Computed values

| Compound | Symmetry | Theory | Result | experimental value |
|---|---|---|---|---|
| ordered HfSi<sub>0.5</sub>Ge<sub>0.5</sub>O<sub>4</sub> | P2/m, no. 10 | PBEsol | bulk modulus B<sub>0</sub> 241 GPa | - |
| YVZr2 | P3m1 | MACE-MPA-0 (machine-learned potential) | lowest zone-center optical phonon frequency (negative if imaginary) -29.68 1/cm | - |
| NbAs | I4<sub>1</sub>md, no. 109 | PBE+D3(BJ)-ATM | elastic tensor component C<sub>44</sub> 79.11 GPa; VRH Poisson's ratio 0.278; longitudinal sound velocity v<sub>l</sub> (polycrystalline) 6.041 km/s; polycrystalline transverse sound velocity 3.349 km/s; Debye characteristic temperature from elastic data 430.2 K | Debye temperature = 450 K (Weyl semimetal phase, single crystal, calorimetric, thermal relaxation calorimetry) |
| WVN<sub>2</sub> | Imm2, no. 44 | MACE-MPA-0 (machine-learned potential) | cell volume per atom 9 Å^3/atom | - |